wurtzite CdS (P63mc), +1.5% biaxial strain in the (0001) plane / PBE / a-axis length 4.267 Å / c-axis length 6.747 Å / mass per unit volume 4.511 g/cm3 / average distance from each atom to its closest neighbor 2.583 Å / min. S–1NN distance 2.583 Å / distance from S to its farthest first-shell neighbor 2.587 Å; vs experimental value: unstrained CdS (P63mc): a = 4.135, c = 6.712 Å (298 K, powder X-ray diffraction); unstrained CdS (greenockite, P63mc): density 4.9 g/cm³ (298 K, specific gravity)
gold / LDA / bulk modulus B 178 GPa; vs experimental value: bulk modulus 167 GPa (fcc, 298 K)
Ba2TiSnO6 (P4mm, #99), biaxial ε∥ = +2%, (001) plane / PBE / a-axis length 5.898 Å / c-axis length 4.145 Å / mass per unit volume 6.188 g/cm3 / average distance from each atom to its closest neighbor 2.169 Å / min. Ba–1NN distance 2.898 Å / distance from Ba to its farthest first-shell neighbor 2.983 Å
kesterite AZTS / LDA / mean atomic volume 22 Å3/atom